Simulation summary

According to DFT-r2SCAN, Bi2CoZr3Hf3 (P-62m) ((0001) in-plane biaxial strain of +1%) has a density of states within about 0.2 eV of the Fermi level of 0.634 states/eV per atom, an energy relative to the unstrained cell of 2.591 meV/atom and a mean in-plane stress, positive in tension of 2.125 GPa.
At the DFT-r2SCAN level, Fe5Ge (P-3m1) shows a magnetic moment of 2.1 μB per atom.
At the MACE-MPA-0 (machine-learned potential) level, CdBa2N2 (I4/mmm) (under uniaxial strain of -0.5% in the [110] direction) shows an energy relative to the unstrained cell of 0.089 meV/atom and a uniaxial stress, positive in tension of -0.236 GPa.
According to EAM (force field), CuAg2Co2 (R3m) has a bulk modulus of 142 GPa.
At the PET-OMat-S (machine-learned potential) level, W3Ni4 (I4/mmm) shows a volume of 13 Å³ per atom.
According to DFT-HSE06, GaFeO3 (P6_3/mmc) has a largest spin moment on one atom of 4.255 μB and a median energy of the optical transitions of 8.223 eV. As measured, GaFeO3 (Pna21) has an ordered moment of 4.5 μB (for Fe, Fe2 site).
According to optB88-vdW, MoLa2O6 (Ccce) has a calculated band gap of 2.7 eV. Experiment gives MoLa2O6 (I-42m) a band gap of 3.65 eV (powder, absorption edge from reflection spectrum).
At the DFT-PBEsol level, MnNaO2 (P2/c) (under uniaxial strain of -0.75% in the [001] direction) shows a magnetic moment of 0.0 μB per atom.
At the PET-OMat-S (machine-learned potential) level, CoMn4Ta5 (P4/mmm) (remark: without LO-TO splitting) shows a highest zone-center phonon of 284 cm⁻¹.
According to HISS, Au4NbTa7 (I4mm) has a volume of 18 Å³ per atom.
At the DFT-PBEsol level, CdAgCuGeSe2Te2 (P1) (under uniaxial strain of -1% in the [010] direction) shows a volume of 27 Å³ per atom.
At the PET-MAD-S 1.6 (machine-learned potential) level, Al8Ge (I4/mmm) (remark: without LO-TO splitting) shows a highest zone-center phonon of 285 cm⁻¹.